Simulation summary

CsI3Li2 in P-4m2 by r2SCAN meta-GGA → theoretical density 3.82 g/cm^3, energy relative to competing phases 9 meV atom⁻¹, cohesion energy 2.78 eV/atom
B4CrMo in P6/mmm by r2SCAN meta-GGA → E_form -0.35 eV/atom
BeFe2Ti in Fm-3m by r2SCAN meta-GGA → average volume per atom 11.1 Å³ per atom
Ni3ReSiV in R3m by r2SCAN meta-GGA → average volume per atom 11.5 Å³ per atom
NTi9 in P-3m1 by r2SCAN meta-GGA → E_form -0.41 eV/atom
CrCs2O3 in Cmcm, double counting: following, kelvin: 600 by PBEsol+DMFT at 600 K, paramagnetic → calculated energy gap of the paramagnetic state from dynamical mean-field theory 0.6 eV, maximum persistent local magnetic moment along one axis in the paramagnetic state (DMFT) 1.8 Bohr magnetons, largest equal-time local moment ⟨m_z²⟩^(1/2) from dynamical mean-field theory (DMFT) 2.19 Bohr magnetons
Ba4N2Tl in R-3m by rev-vdW-DF2 → magnetic moment 0.00 Bohr magnetons per atom
Lu2S3 in Pnma by DFT (PBE) → E_form -2.00 eV/atom
YNiBeSi2 in I-4m2 by r2SCAN meta-GGA → theoretical density 4.87 g/cm^3, energy relative to competing phases -8 meV atom⁻¹, cohesion energy 5.10 eV/atom, N(EF) 0.22 per eV per atom
AsF4Fe2La in C2/m by r2SCAN+U → average volume per atom 19.2 Å³ per atom
Co2Cs2O5 in P321 by r2SCAN+U → magnetic moment 0.00 Bohr magnetons per atom
Cl2La2Si in P-3m1 by HSE06 hybrid DFT → calculated lowest direct bandgap 0.84 eV
Cs3Bi2Br9 in P-3m1 by r2SCAN+rVV10 → theoretical density 4.82 g/cm^3, cohesion energy 2.91 eV/atom; vs lab value: density 4.65 g/cm³
KLaTe2 in R-3m by HSE06 hybrid DFT → calculated lowest direct bandgap 2.85 eV
LiBeAs in P4/nmm by r2SCAN meta-GGA → theoretical density 3.49 g/cm^3, energy relative to competing phases -121 meV atom⁻¹, cohesion energy 3.33 eV/atom; vs lab value: density 3.41 g/cm³ (ZrSiS type, single crystal)
Ba2N4TiZn2 in P42/mcm by r2SCAN+rVV10 → magnetic moment 0.00 Bohr magnetons per atom
ScMoN2 in P63/mmc by r2SCAN meta-GGA → E_form -1.23 eV/atom
Fe2O3 in Cc by r2SCAN+U → theoretical density 4.96 g/cm^3; vs lab value: Fe2O3 (hexagonal, R-3c): density 5.24 g/cm³
B2C6LiY in P-6m2 by r2SCAN meta-GGA → theoretical density 3.17 g/cm^3, energy relative to competing phases 159 meV atom⁻¹, cohesion energy 6.55 eV/atom, N(EF) 0.15 per eV per atom
Cl6InTa in C2/c by r2SCAN+rVV10 → E_form -1.53 eV/atom
RhTeCl in P63mc by r2SCAN+rVV10 → calculated lowest direct bandgap 1.59 eV; vs lab value: RhTeCl (Cm): band gap 0.7 eV (295 K, transmission EELS onset)
TlNbO4 in I41md by r2SCAN+rVV10 → magnetic moment 0.00 Bohr magnetons per atom
BC3U3 in P4/nmm by DFT (PBE) → theoretical density 13.25 g/cm^3, energy relative to competing phases 10 meV atom⁻¹, cohesion energy 7.21 eV/atom, N(EF) 1.41 per eV per atom
Ba2BrEuI5 in P1 by DFT (PBE) → magnetic moment 0.78 Bohr magnetons per atom
Ba3O9Tc2Ti in P63/mmc by r2SCAN meta-GGA → magnetic moment 0.00 Bohr magnetons per atom
Al7Zn in Fm-3m by DFT (PBEsol) → E_form 0.02 eV/atom
LaMoN3 in R3c by r2SCAN meta-GGA → magnetic moment 0.00 Bohr magnetons per atom
Ag3BiS3 in P-1 by DD-r2SCANH with spin-orbit coupling → calculated energy band gap 1.52 eV
Sr3Al2Si4 in P-62m by r2SCAN meta-GGA → average volume per atom 24.0 Å³ per atom
Fe2H4Zr in I41/a by r2SCAN meta-GGA → magnetic moment 0.78 Bohr magnetons per atom
ILa2O2 in P4/nmm, compare: mixture by DFT-LDA → V0 (LDA) 24.78 Å³ per atom, E_f (LDA) -2.995 eV/atom
Cu6NaRbS4 in Cm by r2SCAN meta-GGA → r2SCAN-calculated ε_inf 7.41